| crystal | symmetry | method | result | measured |
|---|---|---|---|---|
| inverse spinel nickel aluminate | Imma, orthorhombic | hybrid DFT (HSE06) | calculated Eg (direct) 5.06 eV | - |
| Sc2ICl2 | C2/m, monoclinic | hybrid DFT (HSE06) | calculated Eg (direct) 1.11 eV | - |
| RuO4 | C2/c | hybrid DFT (HSE06) | calculated Eg (direct) 3.72 eV | - |
| LiBH4 (lithium borohydride) | R3m, rhombohedral | DFT (r2SCAN) | calculated Eg (direct) 7.33 eV | - |
| CsSiCl3 | Pm-3m, cubic | hybrid DFT (HSE06) | calculated Eg (direct) 0.08 eV | - |
| silver gold sulfide (AgAu3S2) | R-3m, rhombohedral | hybrid DFT (HSE06) | calculated Eg (direct) 2.49 eV | - |
| lithium silver oxide (LiAgO2) | C2/m, monoclinic | hybrid DFT (HSE06) | calculated Eg (direct) 2.50 eV | - |
| Ba2Mg2TiN4 | P42/mcm | hybrid DFT (HSE06) | calculated Eg (direct) 2.93 eV | - |
| sodium copper tantalum selenide (Na2CuTaSe4) | P-42m, tetragonal | hybrid DFT (HSE06) | calculated Eg (direct) 3.03 eV; density ρ 3.40 g/cm³; formation energy ΔEcp relative to the most competing phases -1 meV per atom | - |
| K3P | P63/mmc | LAK | calculated Eg (direct) 0.85 eV | - |
| iron oxide (Fe5O7) | Cm, monoclinic | r2SCAN+U | calculated Eg (direct) 0.91 eV | - |
| Ra3Cd2O3S2 | R3m | hybrid DFT (HSE06) | calculated Eg (direct) 2.90 eV | - |
| HgCl2 | Pnma | hybrid DFT (HSE06) | calculated Eg (direct) 4.13 eV | band gap 4.4 eV |
| NaCuO2 (sodium cuprate(III)) | C2/m, monoclinic | hybrid DFT (HSE06) | calculated Eg (direct) 2.98 eV; density ρ 4.25 g/cm³; formation energy ΔEcp relative to the most competing phases 5 meV per atom | - |
| PdCl2 (palladium(II) chloride) | C2/m, monoclinic | hybrid DFT (HSE06) | calculated Eg (direct) 2.60 eV | - |
| ZrTiO4 (zirconium titanate) | I41/a, tetragonal | hybrid DFT (HSE06) | calculated Eg (direct) 5.02 eV | ZrTiO4 (alloy, Pbcn): band gap 3.65 eV (diffuse reflectance at room temperature) |
| bismuth cadmium sulfide (Bi2CdS4) | C2/m, monoclinic | r2SCAN+rVV10 | calculated Eg (direct) 1.78 eV | - |
| Mg2CaTeO6 | P-1, triclinic | hybrid DFT (HSE06) | calculated Eg (direct) 4.79 eV | - |
| SrMnO(BO3) | Pnma | r2SCAN+U+rVV10 | calculated Eg (direct) 2.07 eV | - |
| SbSeOF7 | P-1, triclinic | r2SCAN+D4 | calculated Eg (direct) 4.42 eV | - |
| Lu4Fe3O12 | P1 | r2SCAN+U | calculated Eg (direct) 0.74 eV | - |
| cesium strontium bromide (CsSr2Br5) | I4/mcm, tetragonal | HSEsol | calculated Eg (direct) 5.68 eV; density ρ 4.31 g/cm³; formation energy ΔEcp relative to the most competing phases 14 meV per atom | - |
| RbBF4 (rubidium tetrafluoroborate) | P4/n, tetragonal | hybrid DFT (HSE06) | calculated Eg (direct) 10.52 eV | - |
| P2O2NH7 | P1 | r2SCAN+D4 | calculated Eg (direct) 4.96 eV | - |
| cesium platinum antimonide (Cs2PtSb2) | Cmcm, orthorhombic | HSEsol | calculated Eg (direct) 1.43 eV; density ρ 6.14 g/cm³; formation energy ΔEcp relative to the most competing phases -45 meV per atom | - |
| Li3PS4 (lithium thiophosphate) | I-42m, tetragonal | r2SCANh | calculated Eg (direct) 3.98 eV; density ρ 1.91 g/cm³; formation energy ΔEcp relative to the most competing phases 10 meV per atom | - |
| potassium sodium thorium fluoride (KNaThF6) | P-3, trigonal | hybrid DFT (HSE06) | calculated Eg (direct) 9.34 eV | - |
| Bi2O3 (bismuth oxide) | Cm, monoclinic | hybrid DFT (HSE06) | calculated Eg (direct) 2.54 eV | Bi2O3 (β, tetragonal, P-421c): band gap 2.58 eV |
| SnPb4TeS4 | R3m, rhombohedral | hybrid DFT (HSE06) | calculated Eg (direct) 0.65 eV | - |
| NaY2FeO6 | P21/c | DFT (PBE) | calculated Eg (direct) 1.11 eV | - |
| Ta2RhIrSn2 | P-4m2 | hybrid DFT (HSE06) | calculated Eg (direct) 1.71 eV | - |
| rhodochrosite (manganese carbonate) | - | DFT (r2SCAN) | calculated Eg (direct) 3.52 eV | - |